DFT results

Within HSE06, defect chalcopyrite mercury indium selenide is found to have a calculated band gap of 1.4 eV. Measurements on it find a band gap of 1.45 eV.
trigonal Li₈NaSb₃ (space group P-3m1) was studied in HSE06, where its calculated band gap equals 1.2 eV.
Within r2SCAN+rVV10, tetragonal Hf₂Ir₂SnTe (space group P-4m2) is found to have a calculated band gap of 0.8 eV.
trigonal C₃Sn₂Ti₄ (space group P-3m1) was studied in r²SCAN, where its calculated band gap equals 0.0 eV.
Within HSE06, monoclinic Cu₉Ga₂IrNiPt₃ (space group Pm) is found to have a calculated band gap of 0.0 eV.
Within r²SCAN, Ge9N10 (space group P63/m) is found to have a calculated band gap of 2.4 eV.
hexagonal B₂CsInN₂ (space group P-6m2) was studied in r2SCAN+rVV10, where its calculated band gap equals 0.0 eV.
Within G0W0 with spin-orbit coupling, HfGe3O8 (space group P2/c) is found to have a calculated band gap of 5.3 eV.
Within HSE06, Zn3W3O8 (space group R-3m) is found to have a calculated band gap of 2.0 eV.
tetragonal In₂P₄SiZn (space group I-42m) was studied in r2SCAN+rVV10, where its calculated band gap equals 1.8 eV.
LaInTeO6 (space group P-31c) was studied in r²SCAN, where its calculated band gap equals 3.7 eV.
tetragonal ordered In₀.₂₅Al₀.₇₅Sb (space group I-42m) was studied in HSE06, where its calculated band gap equals 1.6 eV.
Zn2AlO3F (space group P41) was studied in HSE06, where its calculated band gap equals 4.1 eV.
Within HSE06, rhombohedral lithium magnesium orthophosphate (space group R3) is found to have a calculated band gap of 7.0 eV.
Within HSE06, rhombohedral SrTe₂Tl₂ (space group R-3m) is found to have a calculated band gap of 1.5 eV.
Ti4GeO10 (space group I41/a) was studied in HSE06, where its calculated band gap equals 4.1 eV.
tetragonal MnO₆Sr₂Ta (space group I4/m) was studied in r²SCAN, where its calculated band gap equals 0.6 eV.
orthorhombic MgPb₂Se₃ (space group Pnma) was studied in r2SCAN+rVV10, where its calculated band gap equals 1.9 eV.
triclinic HfNb₅O₂₄Sc₆ (space group P-1) was studied in HSE06, where its calculated band gap equals 4.8 eV.
Within HSE06, triclinic BrCd₆Cu₁₂MoSe₆Sn₅Te₁₇ (space group P1) is found to have a calculated band gap of 0.6 eV.
Within r2SCAN+rVV10, tetragonal CsGa₂Ge₂Rh₄ (space group I4/mmm) is found to have a calculated band gap of 0.0 eV.
tetragonal Au₂CdO₄ (space group I4₁/a) was studied in r2SCAN+rVV10, where its calculated band gap equals 1.7 eV.
Within G0W0 with spin-orbit coupling, rhombohedral BiO₆SbSc₂ (space group R3) is found to have a calculated band gap of 4.7 eV.
Within HSE06, hexagonal BeCN₂ (space group P6₃cm) is found to have a calculated band gap of 3.4 eV.
Within HSE06, triclinic F₈NbTl (space group P-1) is found to have a calculated band gap of 4.6 eV.
Within HSE06, SrCaYBiO6 (space group P-1) is found to have a calculated band gap of 3.8 eV.
monoclinic Al₃Gd₄O₁₆Ta₂Tl (space group Cc) was studied in HSE06, where its calculated band gap equals 4.1 eV.
orthorhombic La₂Si (space group Pnma) was studied in r²SCAN, where its calculated band gap equals 0.0 eV.
Within r²SCAN, hexagonal CuSnY (space group P6₃mc) is found to have a calculated band gap of 0.0 eV.
Within r²SCAN, orthorhombic titanium(IV) oxide (space group Cmce) is found to have a calculated band gap of 2.5 eV. Experiment gives TiO2 (anatase, I41/amd) a band gap of 3.2 eV (bulk).
Within HSE06+D3, trigonal BaIn₂S₄Se₂Si (space group P3₁) is found to have a calculated band gap of 3.0 eV.
Within G0W0 with spin-orbit coupling, monoclinic AlSbTe₂Zn₂ (space group Cc) is found to have a calculated band gap of 2.2 eV.